First-principles data

With derived from G₀W₀@HSE06, we obtain for AgAl2NaSe4 (#82) a G0W0 correction to the HSE06 band gap of 0.72 eV. With r²SCAN, we obtain for Co2GaTa (#225) a max. atomic moment of 1.16 μB, a spontaneous magnetization of 0.45 T, an absolute DOS spin polarization at E_F of 100 % and an energy of the lowest non-ferromagnetic order relative to the ferromagnetic state of 130 meV per magnetic atom. With r²SCAN+U, we obtain for CuFeO5P (#62) a magnetic moment per atom of 0.00 μB per atom. Calculations on CdHg2S3 (#36) with r²SCAN+rVV10 yield a mass density of 6.64 g/cm^3, an E_compound − E_competing phases of 32 meV per atom and an E_coh of 2.40 eV/atom. Calculations on CoSn2Tb (#11) with r²SCAN yield a modulus of rigidity of 33 GPa and a Young's modulus E of 87 GPa. With r²SCAN, we obtain for the (103) face of Ga9Ru5Sm2 (#139) an E_vac − E_F of 4.09 eV. Calculations on Ba3NiO4 (Pnnm) with HSE06 yield a volume of 20.0 Å3/atom. With diffusion Monte Carlo on cohesion (with LDA's fixed nodes), we obtain for C4P2F12 (P-1) a cohesive energy E_coh from diffusion quantum Monte Carlo of 4.16 eV/atom. With HSE06, we obtain for BrTe (#12) a calculated VBM–CBM gap of 1.41 eV. Calculations on the (131) surface of CaTi2O4 (Cmcm) with r²SCAN yield a surface energy of 1.19 J m⁻². Calculations on ZrNiPb (F-43m) with r²SCAN yield a bulk modulus B of 123 GPa. Calculations on BrCl2K3 (#164) with r²SCAN yield a volume of 32.7 Å3/atom. With r²SCAN, we obtain for the (001) face of Al2Au7Li (#139) a surface energy of 1.00 J m⁻². With r²SCAN, we obtain for Ga3RhY2 (#8) a volume of 19.7 Å3/atom. With r²SCAN+U, we obtain for perovskite O3TbV (#62) a bulk modulus B of 200 GPa. With HSE06, we obtain for Bi2O6Sr (#162) a calculated VBM–CBM gap of 2.77 eV. Measurements on it find an optical gap of 1.93 eV (diffuse reflectance). Calculations on LiMnO4·3H2O (#186) with r²SCAN+rVV10 yield a magnetic moment per atom of 0.00 μB per atom. With r²SCAN, we obtain for the (10-11) face of Al3IrZr2 (#166) a surface energy of 1.91 J m⁻². With r²SCAN+rVV10, we obtain for Cd2Sn2As3P (C2) a reaction energy ΔE_rxn for loss of Cd as the elemental solid of 0.42 eV per Cd atom. Calculations on CoO6RuSr2 (#12) with the RPA on the spins' coupling (on r²SCAN+U's orbitals) yield a RPA energy difference ΔE = E(AFM) − E(FM) of -55 meV per magnetic atom and a RPA superexchange coupling across one anion of -27.7 meV. With r²SCAN, we obtain for the (001) face of In2Y3Zn (#123) a surface energy of 1.26 J m⁻². Calculations on Sc3Fe7B2 (P63/mmc) with r²SCAN yield a ΔH_f of -0.26 eV/atom. Calculations on AgRhS2 (P21/m) (gap: HSE06, wavelength: 589, thickness: 500) with an independent-particle absorption spectrum (r²SCAN, shifted to HSE06's gap) yield a calculated energy of the absorption threshold above the fundamental gap of 0.31 eV, a RI at 589 nm of 4.20 and a double refraction for 589 nm light of 0.356. Calculations on Cu3S2Se2V (#35) with r²SCAN yield a modulus of rigidity of 26 GPa and a Young's modulus E of 65 GPa. With r²SCAN, we obtain for ScMnPt2 (P4/mmm) a modulus of rigidity of 71 GPa and a Young's modulus E of 185 GPa. With the Wannier-Mott model (on r²SCAN's masses and permittivity), we obtain for N4Sm2W (#70) (remark: by the Wannier-Mott model) a lowest singlet exciton binding energy based on G0W0 quasiparticle energies of 0.093 eV. Calculations on CoGaMg (#91) with r²SCAN yield a magnetic moment per atom of 0.42 μB per atom. With the RPA on formation and cohesion (on r²SCAN's orbitals), we obtain for proustite silver thioarsenite (remark: from grey As) a formation energy E_f at the RPA level of -0.15 eV/atom. In the lab, it shows a formation enthalpy of -121.4 kJ/mol (powder, 298 K, EMF with solid electrolyte). With r²SCAN, we obtain for SrPd2Zn3 (P6/mmm) a magnetic moment per atom of 0.00 μB per atom. Calculations on AgP2S6V (#1) with G₀W₀@HSE06 yield a minimum spin-conserving direct band gap (HSE06+G0W0) of 2.16 eV, a CBM spin splitting ΔE_CBM (G₀W₀/HSE06) of 0.96 eV, a bandgap from single-shot GW on top of HSE06 of 2.05 eV and an energy separation between spin-up and spin-down valence band maxima from one-shot GW on HSE06 of 0.17 eV. Calculations on CdCrO5P (#15) with r²SCAN+U yield a ΔH_f of -2.23 eV/atom. With G₀W₀@HSE06, we obtain for Cd3HgSe4 (#215) a min. E_g^dir (G0W0, HSE06 start) of 1.41 eV and a difference between the lowest direct and fundamental band gaps (E_dir − E_g) from G₀W₀ on top of HSE06 of 0.00 eV.